A neutral S-on-Sn antisite defect (S_Sn) in a sheet of tin disulfide (supercell size: 36 atoms) was studied in DFT (PBEsol), where its computed widest band gap in the vicinity of the Fermi level equals 1.429 eV and its computed energy separation between the highest filled and lowest empty states equals 1.429 eV.
HfZrSnSe6 (P3m1) was studied in DFT (PBE), where its computed widest band gap in the vicinity of the Fermi level equals 0.215 eV and its computed energy separation between the highest filled and lowest empty states equals 0.215 eV.
Within vdW-DF-cx, a substitutional Sb impurity at the Ti site (Sb_Ti) in TiSi5C6 (P3m1) (1/4 substitution) is found to have a computed widest band gap in the vicinity of the Fermi level of 1.219 eV and a computed energy separation between the highest filled and lowest empty states of 0.000 eV.
Within HSE06 hybrid DFT, a substitutional Zn impurity at the Mg site (Zn_Mg) (next to 1 Se and 3 Te) in Mg3SeTe2 (Imm2) (1/15 substitution) is found to have a computed widest band gap in the vicinity of the Fermi level of 2.981 eV and a computed energy separation between the highest filled and lowest empty states of 2.981 eV.
Within SCAN, a neutral Pt interstitial in CdPtF6 (R-3) (32-atom cell) is found to have a computed widest band gap in the vicinity of the Fermi level of 1.479 eV and a computed energy separation between the highest filled and lowest empty states of 1.479 eV.
C (Fd-3m) was studied in PW91, where its computed widest band gap in the vicinity of the Fermi level equals 4.305 eV and its computed energy separation between the highest filled and lowest empty states equals 4.305 eV. Experiment gives it a band gap of 5.5 eV (diamond, 298 K).
Within PBE+D3(BJ), ordered W0.5Mo0.5SeTe (P3m1) is found to have a computed widest band gap in the vicinity of the Fermi level of 0.610 eV and a computed energy separation between the highest filled and lowest empty states of 0.610 eV.
ordered Mg0.5Zn0.5SiO3 (R3) was studied in HSE03, where its computed widest band gap in the vicinity of the Fermi level equals 6.380 eV and its computed energy separation between the highest filled and lowest empty states equals 6.380 eV.
Within HSE06 hybrid DFT, alumina (R-3) is found to have a computed widest band gap in the vicinity of the Fermi level of 7.905 eV and a computed energy separation between the highest filled and lowest empty states of 7.905 eV. As measured, Al2O3 (phase not stated) has a band gap of 8.8 eV (direct).
Within HSE06@PBE, a neutral Si monovacancy (V_Si) in low quartz (silica) (supercell size: 27 atoms) is found to have a computed widest band gap in the vicinity of the Fermi level of 3.976 eV, a computed energy separation between the highest filled and lowest empty states of 0.980 eV, a M_tot per cell of 4 μB and a largest local spin magnetic moment μ_spin of 0.584 μB. Measurements on undoped SiO2 (quartz, P3121) find a band gap of 9.0 eV (approximate).
Within DFT-LDA, a substitutional Pb impurity at the Sc site (Pb_Sc) in Sc2InN3 (Immm) (1/10 substitution) is found to have a computed widest band gap in the vicinity of the Fermi level of 0.948 eV and a computed energy separation between the highest filled and lowest empty states of 0.000 eV.
A substitutional Zr impurity at the Na site (Zr_Na) in ferroelectric sodium nitrite (1/8 substitution) was studied in r2SCAN meta-GGA, where its computed widest band gap in the vicinity of the Fermi level equals 1.506 eV and its computed energy separation between the highest filled and lowest empty states equals 0.429 eV. Experimentally, undoped NaNO2 (Imm2) has an optical gap of 3.22 eV (77 K, optical absorption onset).
Na3BiSe4 (I-43m) was studied in HSE06 hybrid DFT, where its computed widest band gap in the vicinity of the Fermi level equals 1.837 eV and its computed energy separation between the highest filled and lowest empty states equals 0.856 eV.
Within DFT-LDA, a neutral As monovacancy (V_As) (site 2 of 2) in ordered AlSb0.25P0.25As0.5 (Pm) (supercell size: 32 atoms) (remark: doubtful: the moment doesn't fit the electron count, so bands are partly filled on this k-mesh) is found to have a computed widest band gap in the vicinity of the Fermi level of 0.328 eV and a computed energy separation between the highest filled and lowest empty states of 0.000 eV.
Within DFT (PBEsol), a neutral O vacancy in MgO (Fm-3m) (32-atom cell) is found to have a computed widest band gap in the vicinity of the Fermi level of 3.084 eV and a computed energy separation between the highest filled and lowest empty states of 3.084 eV. In experiments on undoped MgO (Fm-3m), the band gap is 7.8 eV (direct).
Within RPBE+D3, In substituting for Ga in GaAl5As6 (P3m1) (1 in 4) is found to have a computed widest band gap in the vicinity of the Fermi level of 1.272 eV and a computed energy separation between the highest filled and lowest empty states of 1.272 eV.
Within DFT-LDA, a neutral Pb monovacancy (V_Pb) in lead titanate (P4mm) (supercell size: 30 atoms) is found to have a computed widest band gap in the vicinity of the Fermi level of 0.810 eV and a computed energy separation between the highest filled and lowest empty states of 0.488 eV.
Within DFT (PBEsol), a neutral Li-on-Ta antisite in ferroelectric LiTaO3 (R3c) (40-atom cell) is found to have a computed widest band gap in the vicinity of the Fermi level of 3.415 eV and a computed energy separation between the highest filled and lowest empty states of 0.000 eV. Measurements on undoped LiTaO3 (R3c) find a band gap of 4.8 eV (powder, UV-vis diffuse reflectance).
A neutral Pb-on-Sn antisite defect (Pb_Sn) in SnPbO2 (P4/nmm) (supercell size: 32 atoms) was studied in DFT (PBE), where its computed widest band gap in the vicinity of the Fermi level equals 0.612 eV and its computed energy separation between the highest filled and lowest empty states equals 0.612 eV.
Within DFT (PBEsol), a neutral Al monovacancy (V_Al) (site 2 of 2) in InAl2Sb3 (P3m1) (supercell size: 24 atoms) is found to have a computed widest band gap in the vicinity of the Fermi level of 0.537 eV and a computed energy separation between the highest filled and lowest empty states of 0.000 eV.
zinc-blende aluminum arsenide was studied in PBE0, where its computed widest band gap in the vicinity of the Fermi level equals 3.216 eV and its computed energy separation between the highest filled and lowest empty states equals 3.216 eV. Experiment gives it a band gap of 2.16 eV.
B12P6As3BiSb2 (Pm) was studied in DFT (PBEsol), where its computed widest band gap in the vicinity of the Fermi level equals 0.433 eV and its computed energy separation between the highest filled and lowest empty states equals 0.433 eV.
SrTaNO2 (C2/m) was studied in DFT (PBEsol), where its computed widest band gap in the vicinity of the Fermi level equals 1.076 eV and its computed energy separation between the highest filled and lowest empty states equals 1.076 eV. As measured, SrTaNO2 (I4/mcm) has an optical gap of 2.1 eV (powder, diffuse reflectance onset).
A substitutional Cu impurity at the Mg site (Cu_Mg) (site 1 of 2) in magnesium sulfide (P63mc) (1/16 substitution) was studied in B3LYP, where its computed widest band gap in the vicinity of the Fermi level equals 3.356 eV, its computed energy separation between the highest filled and lowest empty states equals 0.000 eV, its M_tot per cell equals 1 μB and its largest local spin magnetic moment μ_spin equals 0.392 μB.